Calculated properties

According to HSE, trigonal Cd3ZnS2Te2(11-20) (P3m1) (10.7 Å film) has a theoretical band gap of 2.14 eV.

According to r²SCAN+D3(BJ)+SOC, neutral interstitial silver (Ag_i) in tetragonal Ag9ZnIn2 intermetallic (P4/mmm) (24-atom cell) has an average DOS within approximately ±0.4 eV of the Fermi level of 0.268 states/eV per atom.

At the PBEsol+DMFT level, neutral interstitial bromine (Br_i) in monoclinic iron oxybromide (P2/c) (24-atom cell) shows a max. long-lived d moment (PM state) of 4.754 μB and a max. d-shell μ_inst of 4.777 μB.

According to GGA-PBEsol, tetragonal Hf4CN3 (P4/mmm) has an elastic stiffness c33 of 609.7 GPa, an elastic stiffness c44 of 145.3 GPa, a Poisson's ratio νH in the Hill approximation of 0.230, a polycrystalline longitudinal sound velocity of 6.133 km s⁻¹, a transverse acoustic velocity vT in polycrystalline form of 3.631 km s⁻¹ and a Debye temperature from elastic wave velocities of 528.7 K.

At the GGA-PBEsol level, the (100) surface plane of monoclinic TlFeSe2 (thallium iron selenide) (C2/m) (10.3 Å film) (remark: not the ground state; doubtful) shows a work function of 4.02 eV.

At the BEEF-vdW level, the (100) surface of YRh2Zn4 (P42/mnm) (7.4 Å film) shows a work function of 4.18 eV.

According to GGA-PBEsol, orthorhombic W2CoPt5 intermetallic (Amm2) has an atomic volume of 14.5 Å^3/atom.

According to MACE-MPA-0 (machine-learned potential), monoclinic Cu2SiS3(010) (Cc) (16.6 Å film) has a surface energy γ of 0.42 J/m^2.

At the GGA-PBEsol level, tetragonal DyAgTe2 (dysprosium silver telluride) (P-421m) (remark: doubtful) shows an average DOS within approximately ±0.2 eV of the Fermi level of 1.415 states/eV per atom.

At the GGA-PBEsol level, cubic VIrAl2 intermetallic (Fm-3m) shows a Poisson's ratio νH in the Hill approximation of 0.276, a polycrystalline longitudinal sound velocity of 5.958 km s⁻¹, a transverse acoustic velocity vT in polycrystalline form of 3.312 km s⁻¹ and a Debye temperature from elastic wave velocities of 457.8 K.

At the vdW-DF-cx level, Ge substituting for N (site 2 of 2) in orthorhombic ZnSiN2 (Pna21) (1 in 16) (remark: doubtful: it includes the strain energy of another functional's geometry) shows an energy of substitution of 6.79 eV.

According to PET-MAD-S 1.6 (machine-learned potential), Hf2AlC MAX phase has an atomic volume of 16.3 Å^3/atom.

At the r²SCAN+SOC level, tungsten on the titanium site (W_Ti) (site 4 of 5) in monoclinic Ti5VC2N4 (Cm) (1 in 15) shows an average DOS within approximately ±0.4 eV of the Fermi level of 0.392 states/eV per atom.

At the GGA-PBEsol level, tin on the tellurium site (SnTe) in 2H-tungsten ditelluride (1 in 16) shows a theoretical largest gap near EF of 0.355 eV and a theoretical E_LUMO − E_HOMO of 0.000 eV. In the lab, WTe2 (1T' monolayer, Pmn21) shows a band gap of 0.06 eV (monolayer, film, doped, ARPES).

At the r²SCAN level, Y6As5Bi (C2/m) shows a formation energy per atom of -1.70 eV atom⁻¹.

At the BEEF-vdW level, selenium on the bismuth site (SeBi) (14-fold site) in tetragonal Sr8Bi4OF2 (I4/mmm) (1 in 8) (remark: doubtful: it includes the strain energy of another functional's geometry) shows an energy of substitution of -0.77 eV.